First-principles data

Task: estimate the M06-SX result for alpha-quartz silicon(IV) oxide (external pressure of 4.5 GPa).
Answer: calculated band gap 8.68 eV
When SiO2 (P3121) at ambient pressure is measured, the band gap is 8.6 eV (XPS valence edge plus core-level electron energy loss onset).

Q: What does r2SCAN+SOC give for ZrCu$_{2}$SiGe (Cmcm)?
A: The calculated band gap is 0.00 eV.

Q: What does WC give for C49 TiSi2 (Cmcm) (+1.5% uniaxial strain along [001])?
A: The electronic density of states near the Fermi level (within about 0.2 eV) is 0.271 states/eV per atom.

Q: What does r²SCAN give for Ba$_{2}$SrAl$_{2}$As$_{4}$ (C2/m)?
A: The lowest zone-center optical phonon frequency (negative if imaginary) is 52.92 1/cm, the average κ$_{L}$ at room temperature is 2.403 W/(m·K) and the isotopically pure lattice thermal conductivity κ$_{pure}$ at room temperature, averaged over x, y and z is 2.409 W/(m·K).